Hole mobility at 300 K, by material and method

cubic BN. Experiment gives 500 cm²/(V s) (cubic, 300 K). Calculations give 345 cm²/(V s) with PBEsol on HSE06 bands with spin–orbit coupling.

zinc-blende CdSe. Experiment gives 10 cm²/(V s) (zincblende, intrinsic). Calculations give 49.81 cm²/(V s) with PBEsol on HSE06 bands with spin–orbit coupling.

LiZnP (F-43m). Measurements give 25 cm²/(V s). Calculations give 138.1 cm²/(V s) with PBEsol on HSE06 bands with spin–orbit coupling.

C (Fd-3m). Experiment gives 1600 cm²/(V s) (diamond, natural diamond) and 2100 cm²/(V s) (295 K, Hall mobility). Calculations give 2588 cm²/(V s) with PBEsol on HSE06 bands with spin–orbit coupling.

wurtzite AlN (P63mc). In the lab it is 14 cm²/(V s) (wurtzite, 300 K, intrinsic). Calculations give 69.15 cm²/(V s) with PBEsol on HSE06 bands with spin–orbit coupling.

chalcopyrite CdSiAs2 (I-42d). Measurements give 500 cm²/(V s) (295 K). Calculations give 578.4 cm²/(V s) with PBEsol on HSE06 bands with spin–orbit coupling.

2H-WSe2. In the lab it is 200 cm²/(V s) (single crystal, 1e+17 carriers per cm³, p-type, as-grown) and 80 cm²/(V s) (1e+16 carriers per cm³, 295 K, Hall mobility, Hall coefficient and conductivity). Calculations give 447.9 cm²/(V s) with PBEsol on HSE06 bands with spin–orbit coupling.

β-SiC. Experiment gives 50 cm²/(V s) (β (cubic)) and 40 cm²/(V s) (3C, 300 K, maximum). Calculations give 168.2 cm²/(V s) with PBEsol on HSE06 bands with spin–orbit coupling.